Calculated properties

We ran DFT-r2SCAN on Hf₂ZrVMn₂Si₄ (Cm) (+1.6% uniaxial strain along [010]) and found that its volume is 15.3 Å³ per atom.
When CsSbN₂ (Fd-3m) is calculated with DFT-PBEsol (remark: doubtful: two programs disagree under PBEsol), the volume is 21.7 Å³ per atom.
Measurements on KNbO3 (P4mm) find a volume of 12.98 Å³/atom (diffraction). When cubic potassium niobium oxide is calculated with AFQMC, the volume is 12.6 Å³ per atom.
Experimentally, AgVO3 (C2/c) has a volume of 14.08 Å³/atom (diffraction). We ran DFT-r2SCAN on silver metavanadate (AgVO₃) (R-3) and found that its volume is 11.9 Å³ per atom.
When CsNaGeF₆ (P312) is calculated with DFT-PBEsol, the volume is 18.9 Å³ per atom.
When ScAuPd₄ (F-43m) is calculated with PET-OMat-S (machine-learned potential), the volume is 17.0 Å³ per atom.
When Ir₄Zn₃Si (I4/mmm) is calculated with MS1, the volume is 13.1 Å³ per atom.
When NaSrSb (P6₃/mmc) is calculated with DFT-PBEsol, the volume is 30.9 Å³ per atom.